Simulation summary

[HSE06] SrCd2As2 (P-3m1): HSE06 bulk modulus = 51.6 GPa, G_HSE06 = 32 GPa, HSE06 Young's modulus = 81 GPa
[r2SCAN] B2 RuGa (Pm-3m, No. 221): shear modulus = 103 GPa, Young's modulus (Y) = 269 GPa
[r2SCAN] YFe2Ge2(103) slab (I4/mmm, No. 139): specific surface energy = 1.24 J m-2
[r2SCAN+rVV10] HgCd2Te2Se (Cmc21, No. 36): average volume per atom = 32.6 Å3/atom
[r2SCAN] dolomite-type MgSn(BO3)2: density = 4.51 g/cc, E_compound − E_competing phases = -22 meV/atom, atomization energy per atom = 5.95 eV per atom
[r2SCAN+rVV10] CdGaSbS (R3m, No. 160): total magnetic moment per atom = 0.00 μB/atom
[r2SCAN+rVV10] MgCdTe2 (P-4m2): average volume per atom = 34.0 Å3/atom
[r2SCAN] Heusler Ni2MnGe (Fm-3m, No. 225): average volume per atom = 12.0 Å3/atom
[vdW-DF-cx] In7Te (Fm-3m, No. 225): formation energy per atom = -0.03 eV per atom
[r2SCAN+U+rVV10] NaCuZn2F7 (C2/c, No. 15) (remark: the magnetic order is undecided): max. atomic moment = 0.78 μ_B, J_s = 0.00 T, energy of the lowest non-ferromagnetic order relative to the ferromagnetic state = -0.2 meV per magnetic atom
[HSE06] Cu2ZnSiTeS3 (Cm, No. 8): computed E_gap = 1.88 eV
[r2SCAN] lithium zinc orthogermanate(010) slab (Pc, No. 7): specific surface energy = 0.90 J m-2
[PBEsol against the same mixture relaxed again] NbRh6Be5 (Immm, No. 71), compare: mixture: PBEsol decomposition energy ΔE_decomp (compound minus competing-phase mixture) = 1 meV/atom
[HSE06 fit to orders, Monte Carlo] BaSrFe4O8 (P-31m, No. 162) (remark: classical, and 726 K with the quantum factor): antiferromagnetic ordering temperature T_N by HSE06 total-energy mapping = 519 K
[r2SCAN] Ag2PO3F (C2/c): density = 5.54 g/cc, E_compound − E_competing phases = 4 meV/atom, atomization energy per atom = 4.23 eV per atom
[r2SCAN+U+rVV10] Rb3CoBr5 (Pnma, No. 62): max. atomic moment = 2.58 μ_B, J_s = 0.00 T, energy of the lowest non-ferromagnetic order relative to the ferromagnetic state = -1 meV per magnetic atom
[r2SCAN] Ti2NbPd (Fm-3m), (331) surface: electron work function = 4.08 eV
[r2SCAN] Ta4Fe3 (P6/mmm): average volume per atom = 15.0 Å3/atom
[r2SCAN+rVV10] C4O2S4 (P21/c, No. 14): average volume per atom = 16.4 Å3/atom [measured: volume = 17.27 Å³/atom (293 K, diffraction)]
[r2SCAN] Mn5Ir (Cmmm, No. 65): average volume per atom = 14.1 Å3/atom
[PBEsol] GdHg3(10-10) slab (P63/mmc, No. 194): specific surface energy = 0.67 J m-2
[the RPA on formation and cohesion (on r2SCAN's orbitals)] TiPt2 (Immm, No. 71) (remark: from hcp Ti): ΔE_f^RPA = -0.90 eV per atom
[r2SCAN] Sr4FeIrO8 (Cmmm, No. 65): shear modulus = 57 GPa, Young's modulus (Y) = 148 GPa
[r2SCAN] HfZrC (C2/m, No. 12): total magnetic moment per atom = 0.00 μB/atom